We ran SevenNet-0 (machine-learned potential) on TaRuO4 in Cmmm and found that its mean atomic volume is 11.5 A^3/atom. We ran DFT (LDA) on WAl2 in Cmmm and found that its mean atomic volume is 14.7 A^3/atom. We ran DFT (PBEsol) on Ta5NbN6 in P-62m and found that its mean atomic volume is 11.2 A^3/atom. We ran DFT (PBEsol) on epsilon-Ag3Sn in Pmmn and found that its mean atomic volume is 18.2 A^3/atom. When it is measured, the volume is 18.49 Å³/atom (diffraction). We ran PET-MAD-S 1.6 (machine-learned potential) on Zr2SiGe in Pmn21 and found that its mean atomic volume is 18.2 A^3/atom. We ran PBE+D3(BJ) on selenium (Se) in P3_121, trigonal and found that its mean atomic volume is 24.4 A^3/atom. Experimentally, Se (P3121) has a volume of 26.10 Å³/atom (diffraction). We ran DFT (r2SCAN) on Si2CGe in P3m1, trigonal and found that its mean atomic volume is 15.2 A^3/atom. When NbW2 in I4/mmm is calculated with DFT (PBE), the mean atomic volume is 16.7 A^3/atom. When ordered Hf0.75Zr0.25SiS in I4mm, tetragonal is calculated with PET-OMat-S+D3(BJ) (machine-learned potential), the mean atomic volume is 16.3 A^3/atom. We ran DFT (PBEsol) on WSiC2 in P-4m2, tetragonal and found that its mean atomic volume is 11.7 A^3/atom. We ran SevenNet-l3i5 (machine-learned potential) on GaAlN2 in P3m1 and found that its mean atomic volume is 11.2 A^3/atom. When CoPdGe2 (cobalt palladium germanide) in P2_1, monoclinic is calculated with DFT (PBEsol), the mean atomic volume is 13.8 A^3/atom. We ran DFT (PBEsol) on ordered In0.5Ga0.5ScO3 in R3, rhombohedral and found that its mean atomic volume is 11.4 A^3/atom. When B8 aluminum arsenide is calculated with DFT (PBEsol), the mean atomic volume is 18.1 A^3/atom. Measurements on AlAs (F-43m) find a volume of 22.67 Å³/atom (diffraction). We ran rigid-ion Morse (force field) on TiGeO4 in P2_1/c, monoclinic and found that its mean atomic volume is 9.9 A^3/atom. When BaSr2CdGe4Si in Cm, monoclinic is calculated with PET-MAD-S 1.6 (machine-learned potential), the mean atomic volume is 26.0 A^3/atom. When P2SeS2 in Cm, monoclinic is calculated with PBE+D3(BJ), the mean atomic volume is 19.4 A^3/atom. We ran MACE-MPA-0 (machine-learned potential) on TiIrSi2 (titanium iridium silicide) in Pmc2_1, orthorhombic and found that its mean atomic volume is 14.0 A^3/atom. When In3GaAl4O12 in R3 is calculated with DFT (PBEsol), the mean atomic volume is 9.9 A^3/atom. When ordered Ge1.5Sn1.5N4 in P-6, hexagonal is calculated with DFT (PBE), the mean atomic volume is 14.7 A^3/atom. When ordered Ta0.5Nb0.5C in P4/mmm, tetragonal is calculated with BLYP, the mean atomic volume is 11.7 A^3/atom. When PdAuSn2 in P-3m1 is calculated with DFT (PBEsol), the mean atomic volume is 20.9 A^3/atom. We ran DFT (LDA) on Zr3Te2S in R32, rhombohedral and found that its mean atomic volume is 21.1 A^3/atom. When ordered Cd0.25Mg0.25Zn0.5O in Amm2, orthorhombic is calculated with DFT (PBEsol), the mean atomic volume is 13.5 A^3/atom. We ran DFT (PBE) on bismuth disulfide (BiS2) in C2/m, monoclinic and found that its mean atomic volume is 25.5 A^3/atom. We ran r²SCAN+D3(BJ) on Na3BSeS2 in C2/c and found that its mean atomic volume is 20.9 A^3/atom. When ZrSnS4 (zirconium tin sulfide) in P2/m, monoclinic is calculated with PBE+D3(BJ), the mean atomic volume is 22.3 A^3/atom. We ran optB88-vdW on B1 hafnium carbide and found that its mean atomic volume is 12.5 A^3/atom. We ran DFT (PBEsol) on NaBaPdH3 (sodium barium palladium hydride) in P6_3/mmc, hexagonal and found that its mean atomic volume is 15.7 A^3/atom. We ran MACE-MPA-0+D3(BJ) (machine-learned potential) on monoclinic indium monoselenide and found that its mean atomic volume is 26.4 A^3/atom. We ran r²SCAN+D3(BJ) on aluminum antimonide (AlSb) in I-4m2, tetragonal and found that its mean atomic volume is 29.0 A^3/atom. When AlSb (F-43m) is measured, the volume is 28.86 Å³/atom (diffraction). When zinc-blende cadmium telluride is calculated with revTPSS, the mean atomic volume is 35.2 A^3/atom. Experimentally, it has a volume of 34.01 Å³/atom (diffraction).